Calculated properties

According to PBEsol, HfCoNiSi₂ (100) [I4̄m2, no. 119] (film 5.5 angstroms in thickness) has a near-Fermi-level density of states (DOS, window half-width ≈ 0.2 eV) of 0.995 states/eV per atom. At the LDA level, the (100) surface of Cr2AsSb [Pmn21] (3.6 Å film) (remark: doubtful: it includes the strain energy of another functional's geometry) shows a surface energy per unit area of 1.0 J/m2. At the PW91 level, TiPdSi₂ (100) [Pmn2₁, no. 31] (film 7.8 angstroms in thickness) shows a surface energy per unit area of 1.1 J/m2. At the r2SCAN level, HfIr₃ (111) [Pm3̄m, no. 221] (film 4.5 angstroms in thickness) shows a near-Fermi-level density of states (DOS, window half-width ≈ 0.2 eV) of 0.666 states/eV per atom. According to PET-MAD-S 1.6 (machine-learned potential), BaSrF4 [R-3m] has a bulk elastic modulus of 66 GPa. According to PBEsol, tin incorporated on the gallium sublattice in GaAl₂P₃ [Imm2, no. 44] (-2% biaxial strain in the (100) plane (cubic {110}), 1 in 5 substituted) has a theoretical largest energy gap near the Fermi level of 0.886 eV and a theoretical E_gap (HOMO-LUMO) of 0.000 eV. At the CHGNet 0.3.0 (machine-learned potential) level, α-Ge shows a shear modulus (VRH average) of 3.87 GPa, a Young's modulus E in the Hill approximation of 11.33 GPa, an elastic stiffness coefficient c11 of 61.12 GPa, an elastic stiffness coefficient c12 of 49.95 GPa, an elastic stiffness coefficient c44 of 3.01 GPa and a VRH Poisson's ratio of 0.465. Experiment gives it a shear modulus of 54.5 GPa (isotropic aggregate from single-crystal data), a Young's modulus of 131.6 GPa (isotropic aggregate from single-crystal elastic constants), a C11 of 129 GPa (cubic, single crystal, 298 K), a C12 of 48 GPa (cubic, single crystal, 298 K), a C44 of 66.66 GPa (single crystal, 298 K) and a Poisson's ratio of 0.27 (diamond, 300 K). According to r2SCAN+D3(BJ)-ATM, the (010) surface of GeSiO4 [P21/c] (6.6 Å film) has a CBM depth below vacuum of 5.1 eV. According to LDA, CoCl₂ [P3̄m1, no. 164] has a largest local spin magnetic moment μ_spin of 2.401 μB. As measured, CoCl2 (rhombohedral, R-3m) has an ordered moment of 3.1 μB (for Co, neutron diffraction). According to revTPSS, In substituting for Al (site 2 of 3) in WAl5 [P6322] (1 in 30) has a near-Fermi-level density of states (DOS, window half-width ≈ 0.4 eV) of 0.187 states/eV per atom. According to LDA, a 2D sheet of ReSSe [P3̄m1, no. 164] (4-layer-thick film) has a theoretical electronic band gap of 0.0 eV. When bulk ReSSe (alloy, P-1) is measured, the optical gap is 1.39 eV (exciton peak in optical absorption). At the PET-OMat-S (machine-learned potential) level, Sb substituting for Zn in InGaZnO4 [R3m] (1 in 4) shows a substitution energy of 2.5 eV.